Computed values

Task: estimate the PBEsol result for trigonal Cd6SSe5 [P3m1].
Answer: V/N 27.7 Å3/atom

Task: estimate the PBEsol result for orthorhombic Fe3Co2 [Fmmm] (+2.25% biaxial strain in the (001) plane).
Answer: V/N 11.2 Å3/atom

Task: estimate the MACE-MPA-0 (machine-learned potential) result for Sc3GaN4 [Pm-3m].
Answer: V/N 11.2 Å3/atom

Task: estimate the MACE-MPA-0 (machine-learned potential) result for trigonal AgCuIn [P3m1].
Answer: V/N 18.4 Å3/atom

Q: What does PBE give for monoclinic PdNi3Ge2Si2 [Pm] (-1.5% biaxial strain in the (010) plane)?
A: The V/N is 13.5 Å3/atom.

Task: estimate the optB88-vdW result for anatase TiO2 [I41/amd] (+1.5% biaxial strain in the (001) plane).
Answer: V/N 11.7 Å3/atom
When unstrained TiO2 (I41/amd) is measured, the volume is 11.17 Å³/atom (diffraction).

Task: estimate the PBE result for tetragonal Gd2NiAlO6 [P4/mmm] (at 4.5 GPa).
Answer: V/N 10.3 Å3/atom

Task: estimate the PBEsol result for orthorhombic CoNiSi2 [Pmm2] (-1.5% uniaxial strain along [001]).
Answer: V/N 11.0 Å3/atom

Q: What does PET-OMAD-S (machine-learned potential) give for Zn2SeTe [P3m1] (+2% biaxial strain in the (10-10) plane)?
A: The V/N is 25.8 Å3/atom.

Q: What does LDA give for CdSnS3 [R3m] (+1.5% uniaxial strain along [1-100])?
A: The V/N is 20.6 Å3/atom.

Task: estimate the GFN1-xTB (tight binding) result for monoclinic In6P5As [Pm] (+3% biaxial strain in the (001) plane).
Answer: V/N 27.8 Å3/atom

Task: estimate the SevenNet-l3i5 (machine-learned potential) result for 8H-ZnS [P63mc] (+1% biaxial strain in the (0001) plane).
Answer: V/N 20.5 Å3/atom
Experiment gives unstrained ZnS (8-layer polytype, P63mc) a volume of 19.71 Å³/atom (diffraction).

Task: estimate the r2SCAN result for trigonal In4Ga3AlN8 [P3m1] (-1% biaxial strain in the (11-20) plane).
Answer: V/N 13.2 Å3/atom

Q: What does SevenNet-0 (machine-learned potential) give for rhombohedral RuCo2NiSi8 [R3m] (-4.5% uniaxial strain along [11-20])?
A: The V/N is 13.5 Å3/atom.

Q: What does PBEsol give for monoclinic Ag2In2Si [Cm] (at 16 GPa)?
A: The V/N is 16.7 Å3/atom.

Task: estimate the PBE result for hexagonal ZrRuSi [P-62m] (-2% biaxial strain in the (0001) plane).
Answer: V/N 15.7 Å3/atom
Experiment gives unstrained ZrRuSi (P-62m) a volume of 15.78 Å³/atom (diffraction).